Simulation summary

Q: What does HISS+SOC give for Si4Ge3Sn (space group Pm)?
A: The calculated E_g^dir is 0.715 eV.

Q: What does HSEsol give for Sr2GeO4 (space group I4/mmm)?
A: The calculated E_g^dir is 4.856 eV.

Task: estimate the DFT-r2SCAN result for GaB2N2P (space group I-4m2).
Answer: calculated E_g^dir 1.199 eV

Task: estimate the DD-RSH-CAM result for LaLuY2O6 (space group Pm) (+1% axial strain in the [100] direction).
Answer: calculated E_g^dir 6.738 eV

When Al0.5In0.5N (alloy, wurtzite, P63mc) is measured, the optical gap is 2.56 eV (film, sputtered on sapphire, degenerate n-type 10^20-10^21 cm-3, Burstein-Moss shifted).
Task: estimate the DFT-r2SCAN result for InAlN2 (space group Pmn21) (-0.8% axial strain in the [010] direction).
Answer: calculated E_g^dir 1.530 eV

Q: What does DFT-r2SCAN give for AgAlCl3Br (space group P1)?
A: The calculated E_g^dir is 4.185 eV.

When unstrained BeO (wurtzite, P63mc) is measured, the band gap is 10.6 eV.
Task: estimate the DFT-HSE06 result for wurtzite BeO (+1% biaxial strain parallel to (10-10)).
Answer: calculated E_g^dir 9.392 eV

Q: What does DD-RSH-CAM give for ScGaAlN3 (space group I4mm) (under 16 GPa)?
A: The calculated E_g^dir is 2.043 eV.

Q: What does evGW@r²SCAN give for Na2YBiTe4 (space group P2/m) (-2% biaxial strain parallel to (100))?
A: The calculated E_g^dir is 2.503 eV.

In experiments on unstrained Se (P3221), the smallest direct gap is 1.95 eV (at an unstated temperature).
Task: estimate the rev-vdW-DF2 result for Se (space group P3121) ([11-20]–[0001] shear strain: +0.75%).
Answer: calculated E_g^dir 0.496 eV

Q: What does M08-HX give for BaCu2TiS3Se (space group P1)?
A: The calculated E_g^dir is 4.685 eV.

Q: What does GLLB-SC give for Au2S (space group Pn-3m) (under 4 GPa) (remark: doubtful: the result may have an error that comes from the set-up or the analysis)?
A: The calculated E_g^dir is 3.971 eV.

Task: estimate the DFT-r2SCAN result for K2AcSbSe4 (space group P2/m).
Answer: calculated E_g^dir 1.715 eV

Task: estimate the RS-DDH result for Al6P5As (space group P-4m2) (+0.8% axial strain in the [001] direction).
Answer: calculated E_g^dir 2.215 eV

Task: estimate the MN15 result for InGaAl2N4 (space group P-42m) (+0.8% biaxial strain in the (110) plane).
Answer: calculated E_g^dir 4.693 eV

Task: estimate the DFT-HSE06 result for BePb3STe3 (space group R3m).
Answer: calculated E_g^dir 1.468 eV

Q: What does r²SCAN+D3(BJ) give for Cs3KAu2AsP (space group Pm)?
A: The calculated E_g^dir is 1.138 eV.

Task: estimate the DFT-HSE06 result for BaCaSnO4 (space group Cmcm).
Answer: calculated E_g^dir 4.402 eV

Task: estimate the HSE03 result for LiBeAs (space group P4/nmm).
Answer: calculated E_g^dir 1.796 eV

Task: estimate the DFT-HSE06 result for Cs2TiF4Cl2 (space group C2/m) (under 2 GPa).
Answer: calculated E_g^dir 4.882 eV

In the lab, unstrained CdS (wurtzite, P63mc) shows a band gap of 2.41 eV (direct).
Task: estimate the SCAN+rVV10 result for B1 CdS (-1% biaxial strain parallel to (001)).
Answer: calculated E_g^dir 2.368 eV

When unstrained SnSe2 (CdI2 type, P-3m1) is measured, the smallest direct gap is 1.62 eV (single crystal, 300 K, forbidden direct transitions, optical absorption edge).
Q: What does Hartree-Fock give for 1T-SnSe2 (+2% axial strain in the [0001] direction)?
A: The calculated E_g^dir is 7.377 eV.

Task: estimate the DFT-PBEsol result for ScGe2NbO8 (space group I-4m2) (lattice parameters set to YGe2NbO8 values).
Answer: calculated E_g^dir 3.181 eV

Q: What does GW (G0W0@r²SCAN) give for CdZn3Te4 (space group R3m) (+4.5% [11-20] uniaxial strain, lateral dimensions fixed)?
A: The calculated E_g^dir is 1.887 eV.

Q: What does revM11 give for In3Al3Sb2As4 (space group P3m1) (under 4 GPa)?
A: The calculated E_g^dir is 5.331 eV.

Q: What does GW (G0W0@r²SCAN) give for Sb4O2S2TeSe (space group Cm) (-2% axial strain in the [010] direction)?
A: The calculated E_g^dir is 1.164 eV.

Q: What does DFT-r2SCAN give for Cd4Zn3S5Te2 (space group R3m) (at 1.5 GPa) (remark: doubtful: the gap is so narrow that the bands may be crossed or inverted)?
A: The calculated E_g^dir is 0.031 eV.

Q: What does HSE06+D3 give for Sc2CF2 (space group R-3m) (+0.75% biaxial strain parallel to (0001))?
A: The calculated E_g^dir is 2.459 eV, the E(ε) − E(0) is 1.270 meV/atom and the mean biaxial stress (tension positive) is 2.323 GPa.

Task: estimate the AM05+U result for MgZn5O6 (space group P-3m1) (at 6 GPa).
Answer: calculated E_g^dir 2.456 eV

Task: estimate the DFT-HSE06 result for GeSiC2 (space group P-4m2) (+2% biaxial strain in the (001) plane).
Answer: calculated E_g^dir 2.569 eV

Q: What does DFT (LDA) give for CsRbK2OI2 (space group I4mm)?
A: The calculated E_g^dir is 1.229 eV.

Task: estimate the r²SCAN+D4 result for Rb3CdH5 (space group I4/mcm).
Answer: calculated E_g^dir 3.659 eV